Simulation summary

When YLaLi₂Se₄ (space group P2/m, no. 10) is calculated with DFT-r2SCAN, the volume is 25 Å³/atom.

When SiN₂ (space group Pa-3, no. 205) is calculated with MACE-MPA-0 (machine-learned potential), the volume is 7 Å³/atom.

When Cs2WO4 (space group I-42m) is calculated with DFT-HSE06, the volume is 33 Å³/atom.

As measured, TaPd3 (I4/mmm) has a volume of 15.01 Å³/atom (diffraction). We ran DFT-r2SCAN on TaPd3 (space group R-3m) and found that its volume is 15 Å³/atom.

When CuAlTe₂ (copper aluminium ditelluride) (space group Pm, no. 6) (P = 2 GPa) is calculated with HSE06+D3 (remark: doubtful), the volume is 24 Å³/atom.

We ran optB88-vdW on SnSrNaK (space group F-43m, no. 216) and found that its volume is 33 Å³/atom.

We ran DFT-PBEsol on PdP₂ (palladium diphosphide) (space group C2/c, no. 15) (uniaxial [001] strain of -1.6%) and found that its volume is 16 Å³/atom.

When Ag₂NaPoF (space group P4/mmm, no. 123) is calculated with DFT-r2SCAN, the volume is 21 Å³/atom.

When AgAlO2 (Pna21) is measured, the volume is 12.73 Å³/atom (diffraction). When orthorhombic silver aluminium oxide is calculated with PBEsol+D3(BJ), the volume is 12 Å³/atom.

We ran GFN1-xTB (tight binding) on In4SbP3 (space group Cm) and found that its volume is 28 Å³/atom.

When Pb₄SSe₂Te (space group C2/m, no. 12) is calculated with DFT-r2SCAN, the volume is 30 Å³/atom.

When SrCO3 (Pnma) is measured, the volume is 12.95 Å³/atom (diffraction). We ran DFT-HSE06 on SrCO₃ (strontium carbonate) (space group R3m, no. 160) and found that its volume is 13 Å³/atom.

When La2Cu (space group I4/mcm) is calculated with DFT (LDA) (remark: doubtful: it relaxed to a cell whose proportions differ from the given one's by over 8%), the volume is 25 Å³/atom.

We ran DFT-PBEsol on orthorhombic SnTi₃ and found that its volume is 17 Å³/atom.

As measured, SnSe (Fm-3m) has a volume of 27.27 Å³/atom (diffraction). We ran HISS on NaCl-type tin(II) selenide and found that its volume is 27 Å³/atom.

When ZrHf₃Y₄Sb₄ (space group C2/m, no. 12) is calculated with GAM, the volume is 25 Å³/atom.